DFT results

PBEsol run on BiAsSe2Te (R3m) finished: theoretical energy band gap = 0.38 eV
r2SCAN run on CdHgMg₂Se₄ (Pmm2) finished: electron band mass = 0.14 mₑ
MACE-MPA-0 (machine-learned potential) run on Mg2ZnS3 (P3m1) finished: min. optical phonon freq. at Γ (imag. as negative) = 64.08 1/cm
PBE run on Co₂Ag (P3̄m1) finished: formation energy from the elements = 0.28 eV/atom
PBEsol run on CdZnSn2O6 (R3) finished: a = 5.415 Å, length of lattice vector c = 14.42 Å, crystallographic density Dx = 6.956 g/cm^3, nearest-neighbor distance averaged over all atoms = 2.065 Å, distance from oxygen to the closest atom in its first coordination shell = 2.044 Å, longest O bond length in the first coordination shell = 2.293 Å
HSEsol run on YInTaNbO8 (P2) finished: theoretical energy band gap = 4.87 eV
PBE run on SnSiO₄ (Cmmm) finished: crystallographic density Dx = 5.711 g/cm^3, nearest-neighbor distance averaged over all atoms = 1.858 Å, a = 6.331 Å, lattice constant b = 6.502 Å, length of lattice vector c = 2.978 Å, ⟨dNN⟩ (Si site, 6-fold coordination) = 1.850 Å
PET-MAD-S 1.6 (machine-learned potential) run on Cu₅S₄Te (Cm) finished: min. optical phonon freq. at Γ (imag. as negative) = 35.35 1/cm
WC run on zinc-blende CdTe (F-43m) finished: volume = 33.9 Å³ per atom [measured: volume = 34.01 Å³/atom (diffraction)]
PBE run on HInO₂ (Pmn2₁) finished: electron band mass = 0.23 mₑ
PBEsol run on CuInO2 (P3m1) finished: formation energy from the elements = -0.91 eV/atom
PBE run on RuWMo₂ (Fm3̄m) finished: bulk modulus B0 = 274 GPa
PBEsol0 run on BST 50/50 (BaSrTi₂O₆) (P4/mmm), on the lattice of BaSrHf2O6 finished: theoretical minimum vertical band gap = 3.486 eV [measured: BaSrTi2O6 (alloy, Pm-3m): smallest direct gap = 3.96 eV (film, optical transmittance)]
HSE06@PBE run on CdZn₃Se₄ (P4̄3m) finished: theoretical energy band gap = 2.03 eV [measured: CdZn3Se4 (alloy, F-43m): band gap = 2.46 eV (film, 15 K, photoluminescence)]
MACE-MPA-0 (machine-learned potential) run on In3AlO6 (R3), R3 order with 50% unlike pairs finished: volume = 11.9 Å³ per atom
GFN1-xTB (tight binding) run on HfSi4C5 (R3m) finished: volume = 12.3 Å³ per atom
LDA run on AlInGa₂O₆ (R3) finished: hole conductivity effective mass (directional harmonic mean) = 1.629 mₑ
SevenNet-l3i5 (machine-learned potential) run on chalcopyrite CGSe, at 6 GPa finished: min. optical phonon freq. at Γ (imag. as negative) = 46.89 1/cm
HSE03 run on WMoSe₄, nanosheet, +4% biaxial strain in its plane finished: electron affinity (EA) = 4.34 eV
PET-OMAD-S (machine-learned potential) run on BaCaTi₂O₆ (Fm3̄m), +1% biaxial strain in the (110) plane finished: volume = 12.1 Å³ per atom
PBEsol+U run on MgZnO2 (R-3m), -4.5% biaxial strain in the (0001) plane (remark: without LO-TO splitting) finished: highest-frequency Γ mode without LO–TO splitting = 580 1/cm
GFN1-xTB (tight binding) run on Si2CGe (P3m1), -2.25% uniaxial strain along [0001] finished: near-Fermi-level density of states (DOS, window half-width ≈ 0.4 eV) = 0.081 states/eV per atom, energy relative to the unstrained structure = 5.732 meV atom⁻¹, uniaxial stress σ (positive in tension) = -5.164 GPa
PBE+U run on Eu2Pt9Ga (Cmmm) finished: largest on-site spin moment = 6.650 μ_B
AM05 run on CdCrSSe (R3m) (remark: doubtful: it includes the strain energy of another functional's geometry) finished: formation energy from the elements = -0.37 eV/atom